DFT results

rock-salt SnSe by rev-vdW-DF2 -> unit cell dimension a 6.017 angstrom, mass density 6.029 g cm⁻³, average nearest-neighbor distance 3.008 angstrom, mean interatomic distance between tin and its 6 nearest neighbouring atoms 3.008 angstrom; vs lab value: a = 6.02 Å (halite, 298 K); SnSe (Pnma): density = 6.179 g/cm³
Ba2ZrTiO6 (Fm-3m) by PBEsol -> unit cell dimension a 8.146 angstrom
Zr2Rh (I4/mcm), Au substituting for Rh, 1 in 8 by r²SCAN -> unit cell dimension a 6.542 angstrom, c-axis length 5.596 angstrom, average of the 10 shortest interatomic distances from the doping site 2.858 angstrom, ΔV_atom/V_atom 0.408 %
Al4PAs3 (Pmm2), Pb substituting for Al (next to 4 As), 1 in 16 by PBEsol -> unit cell dimension a 4.009 angstrom, length of lattice vector b 8.030 angstrom, c-axis length 5.669 angstrom, average of the 4 shortest interatomic distances from the doping site 2.733 angstrom, ΔV_atom/V_atom 2.186 %
BiSb3SeTe5 (Cm), P dopant on a Te site (P_Te) (site 2 of 5), 1/15 substitution by PBE+D3(BJ) -> unit cell dimension a 7.311 angstrom, length of lattice vector b 4.215 angstrom, average of the 3 shortest interatomic distances from the doping site 2.647 angstrom, ΔV_atom/V_atom -2.395 %
pyrochlore Y2Ge2O7, Al dopant on a Ge site (Al_Ge), 1/8 substitution by PBE -> unit cell dimension a 10.02 angstrom, average of the 6 shortest interatomic distances from the doping site 1.941 angstrom, ΔV_atom/V_atom -0.035 %
9R Li, substitutional Au (Au_Li) (site 1 of 2), 1/48 substitution by PBEsol -> unit cell dimension a 3.043 angstrom, c-axis length 22.24 angstrom, average of the 12 shortest interatomic distances from the doping site 2.864 angstrom, ΔV_atom/V_atom -2.851 %
GeSiO4 (Pmn21), N substituting for O (next to 1 Ge and 2 Si), 12.5% N by PBEsol -> unit cell dimension a 2.810 angstrom, length of lattice vector b 8.679 angstrom, c-axis length 4.317 angstrom, average of the 3 shortest interatomic distances from the doping site 1.858 angstrom, ΔV_atom/V_atom 1.630 %
Mg2PdAg (Cmmm), under +1.2% of biaxial strain in the (110) plane by PBE -> unit cell dimension a 4.539 angstrom, length of lattice vector b 4.627 angstrom, c-axis length 6.722 angstrom
Bi3Te2S (P-3m1), O dopant on a S site (O_S), 1/6 substitution by PBE+D3(BJ) -> unit cell dimension a 4.309 angstrom, c-axis length 22.80 angstrom, average of the 3 shortest interatomic distances from the doping site 2.335 angstrom, ΔV_atom/V_atom -1.746 %
SnGeSSe (Pm), In dopant on a Ge site (In_Ge) (next to 3 S), 1/8 substitution by r²SCAN+rVV10 -> unit cell dimension a 4.571 angstrom, length of lattice vector b 3.865 angstrom, c-axis length 11.01 angstrom, average of the 3 shortest interatomic distances from the doping site 2.683 angstrom, ΔV_atom/V_atom 0.273 %
Mg7ZnO8 (P2/m), F dopant on an O site (F_O) (site 4 of 4), 1/16 substitution by r²SCAN -> unit cell dimension a 5.208 angstrom, length of lattice vector b 3.006 angstrom, c-axis length 9.969 angstrom, average of the 6 shortest interatomic distances from the doping site 2.216 angstrom, ΔV_atom/V_atom 3.280 %
W3MoS4Te4 (P3m1), Bi dopant on a Te site (Bi_Te) (site 4 of 4), Bi doping level: 8.33% by rev-vdW-DF2 -> unit cell dimension a 3.347 angstrom, c-axis length 26.43 angstrom, average of the 3 shortest interatomic distances from the doping site 2.890 angstrom, ΔV_atom/V_atom -0.049 %
CuTe, sheet by r²SCAN -> unit cell dimension a 3.247 angstrom, length of lattice vector b 4.003 angstrom, out-of-plane distance between the outermost atoms 3.797 angstrom
Si5GeN8 (Pm), O substituting for N (site 2 of 8), 1 in 16 by PBE -> unit cell dimension a 7.775 angstrom, length of lattice vector b 2.975 angstrom, c-axis length 7.840 angstrom, average of the 3 shortest interatomic distances from the doping site 1.830 angstrom, ΔV_atom/V_atom 1.539 %
defect chalcopyrite CdGa2Se4 (I-4) by r²SCAN -> unit cell dimension a 5.814 angstrom, c-axis length 10.81 angstrom; vs lab value: a = 5.743, c = 10.73 Å (defect chalcopyrite, 298 K)
InCo (Pm-3m) by PBEsol -> unit cell dimension a 3.075 angstrom, mass density 9.920 g cm⁻³, average nearest-neighbor distance 2.663 angstrom, minimum atomic pair distance r_min 2.663 angstrom
MgZnTe2 (P-4m2), In substituting for Zn, 1 in 8 by PBEsol -> unit cell dimension a 4.449 angstrom, c-axis length 6.336 angstrom, average of the 4 shortest interatomic distances from the doping site 2.928 angstrom, ΔV_atom/V_atom 2.442 %
Rb2PdC2 (P-3m1), under -0.75% of biaxial strain in the (0001) plane by PBE -> unit cell dimension a 5.415 angstrom, c-axis length 5.302 angstrom; vs lab value: unstrained Rb2PdC2 (P-3m1): a = 5.36 Å (295 K, synchrotron powder diffraction)
NaScHgCd (P4mm) by PBEsol -> unit cell dimension a 3.476 angstrom, c-axis length 7.460 angstrom
GeSi2C2Sn (P3m1) by PBEsol -> unit cell dimension a 3.479 angstrom, c-axis length 8.766 angstrom
AgCuGa2Se4 (I-4), Zn dopant on an Ag site (Zn_Ag), 1/4 substitution by PBE -> unit cell dimension a 5.831 angstrom, c-axis length 11.47 angstrom, average of the 4 shortest interatomic distances from the doping site 2.532 angstrom, ΔV_atom/V_atom 0.284 %
CuCoMnNi (P4mm) by PBE -> unit cell dimension a 2.894 angstrom, c-axis length 5.460 angstrom, mass density 8.576 g cm⁻³, average nearest-neighbor distance 2.441 angstrom, mean interatomic distance between copper and its 8 nearest neighbouring atoms 2.482 angstrom
SrPd2PAs (P4mm), K dopant on a Sr site (K_Sr), K doping level: 25% by PBE -> unit cell dimension a 4.292 angstrom, c-axis length 5.312 angstrom, average of the 16 shortest interatomic distances from the doping site 3.368 angstrom, ΔV_atom/V_atom -0.020 %